We ran SevenNet-0 (machine-learned potential) on Hf2ZrCN2 in No. 5 and found that its G_VRH is 113.7 GPa and its VRH Young's modulus is 294.3 GPa.
When ZrVSe2Te2 in No. 6 (+6.75% [010]/[001] shear strain) is calculated with DFT-LDA, the magnetization M is 0.21 μ_B/atom.
When tausonite (SrTiO3) (ε_biax = +0.8% in the (001) plane) is calculated with WC, the computed E_g^dir is 2.109 eV. Experiment gives unstrained SrTiO3 (Pm-3m) a smallest direct gap of 3.74 eV (photoelectrolysis quantum efficiency).
When SnSiO4 in No. 65 is calculated with PET-MAD-S 1.6 (machine-learned potential), the V/N is 9.9 Å^3/atom.
When InTe in P63/mmc (+1.6% uniaxial strain along [11-20]) is calculated with DFT-LDA, the V/N is 34.0 Å^3/atom. Experiment gives unstrained InTe (Fm-3m) a volume of 29.22 Å³/atom (diffraction).
We ran GGA-PBE on orthorhombic FeS2 (remark: without LO-TO splitting) and found that its top zone-centre optical mode is 454 cm^-1. Experimentally, it has a highest zone-centre phonon of 455 cm⁻¹ (Raman scattering).
We ran GGA-PBEsol on Fe2GaO4 in No. 74 (ε_biax = +0.5% in the (100) plane) and found that its distance from oxygen to the furthest atom in its first coordination sphere is 2.041 Å and its (100) out-of-plane strain is -0.552 %.
We ran SevenNet-l3i5 (machine-learned potential) on an ultrathin sheet of BaSn3O4 and found that its formation energy is -1.59 eV atom⁻¹.
We ran GGA-PBE on NiCu in No. 187 (-3% (0001) biaxial strain, out-of-plane dimension fixed) (remark: doubtful) and found that its density of electronic states g(E) within roughly 0.2 eV on either side of the Fermi level is 1.142 states/eV per atom.
We ran GGA-PBEsol on TaNb4N5 in No. 187 (+2% uniaxial deformation along [11-20]) and found that its V/N is 10.8 Å^3/atom.
We ran r2SCAN+rVV10+SOC on Pb3C2Ge in No. 156 and found that its density of electronic states g(E) within roughly 0.4 eV on either side of the Fermi level is 0.196 states/eV per atom.
When ScInN2 in No. 123 is calculated with RPBE (remark: doubtful), the hole effective mass (harmonic mean over directions) is 0.542 m0.
We ran LAK on Hf3Cu4Ge2 in No. 189 (remark: doubtful: it includes the strain energy of another functional's geometry) and found that its formation energy is -0.40 eV atom⁻¹.
We ran GGA-PBEsol on MgS in No. 186 (ε_biax = +2% in the (0001) plane) and found that its cell length a is 4.083 Å, its unit cell dimension c is 25.56 Å, its theoretical density is 2.029 g cm⁻³, its mean nearest-neighbour distance is 2.454 Å, its minimum distance from Mg to its nearest neighbors is 2.446 Å and its distance from magnesium to the furthest atom in its first coordination sphere is 2.473 Å. In experiments on unstrained MgS (cubic, Fm-3m), the density is 2.68 g/cm³ (theoretical density).
We ran GGA-PBEsol on Ta5SbAs3 in No. 8 (ε_biax = +2% in the (001) plane) and found that its density of electronic states g(E) within roughly 0.2 eV on either side of the Fermi level is 0.368 states/eV per atom, its total energy per atom referenced to zero strain is 11.71 meV/atom and its avg. in-plane stress (+ = tension) is 4.797 GPa.
We ran PET-MAD-S 1.6 (machine-learned potential) on LaLi2 in No. 191 and found that its C44 is 8.82 GPa, its VRH Poisson's ratio is 0.279, its polycrystalline longitudinal sound velocity is 3.133 km s⁻¹, its aggregate shear-wave velocity V_S is 1.734 km s⁻¹ and its elastic-constant Debye temperature T_D is 192.8 K.
We ran MACE-MPA-0 (machine-learned potential) on zinc blende HfC and found that its formation energy is -0.38 eV atom⁻¹. Experiment gives HfC (B1, Fm-3m) a formation enthalpy of -230.3 kJ/mol (298 K).
When C11b WSi2 (ε_biax = -2.25% in the (100) plane) is calculated with r2SCAN meta-GGA, the computed bandgap energy is 0.00 eV. Measurements on WSi2 (hexagonal, P6222) find a band gap of 0.4 eV (film, from temperature dependence of resistivity, resistivity versus temperature).
When Ta2W2CN in No. 10 (-1.5% uniaxial deformation along [100]) is calculated with r2SCAN meta-GGA, the cell length a is 4.695 Å, the lattice constant b is 3.079 Å, the unit cell dimension c is 5.370 Å, the theoretical density is 16.16 g cm⁻³, the mean nearest-neighbour distance is 2.134 Å and the minimum distance from Ta to its nearest neighbors is 2.144 Å.
When AuAlTi2O6 in No. 25 (at 10 gigapascals) is calculated with GGA-PBE (remark: doubtful), the CBM effective mass is 1.54 m0.
When InBi in F-43m is calculated with WC, the G_VRH is 13.99 GPa, the VRH Young's modulus is 37.20 GPa and the energy difference ΔE with respect to the P4/nmm phase is 67.75 meV/atom.
We ran GGA-PBE on Cu2Sc3GaO8 in R-3m (-3% biaxial strain in the (11-20) plane) and found that its V/N is 11.5 Å^3/atom.
When GeSiO4 in C2 (-2.4% biaxial strain in the (001) plane) is calculated with GGA-PBE, the V/N is 15.5 Å^3/atom.
When Ti4CN3 in No. 221 (uniaxial [110] strain of +1%, laterally clamped) is calculated with GGA-PBEsol, the density of electronic states g(E) within roughly 0.2 eV on either side of the Fermi level is 0.366 states/eV per atom, the total energy per atom referenced to zero strain is 1.528 meV/atom and the σ_uniaxial (tensile > 0) is 5.358 GPa.
We ran GGA-PBE on GaVC2 in No. 186 and found that its hole effective mass (harmonic mean over directions) is 0.526 m0.
We ran r2SCAN+D3(BJ) on Si4C3Ge in No. 38 (-2% uniaxial deformation along [001]) and found that its density of electronic states g(E) within roughly 0.2 eV on either side of the Fermi level is 0.090 states/eV per atom.
We ran MACE-MPA-0 (machine-learned potential) on VSSe in P-3m1 (remark: doubtful: it includes the strain energy of another functional's geometry) and found that its formation energy is -0.75 eV atom⁻¹.
When SnGe2SiO8 in C2 is calculated with GGA-PBE, the CBM effective mass is 0.56 m0.
We ran LAK on IrPt in No. 221 (at the lattice parameters of CoPt) and found that its density of electronic states g(E) within roughly 0.2 eV on either side of the Fermi level is 1.201 states/eV per atom and its average band velocity magnitude at E_F is 4.361 10⁵ m/s.
We ran r2SCAN meta-GGA on TaNbC2 in Pmm2 and found that its formation energy is -0.27 eV atom⁻¹.
We ran MACE-MPA-0 (machine-learned potential) on Ag2In in No. 194 and found that its formation energy is -0.01 eV atom⁻¹.
We ran PET-OMat-S (machine-learned potential) on W4Mo3 in C2/m and found that its V/N is 16.0 Å^3/atom.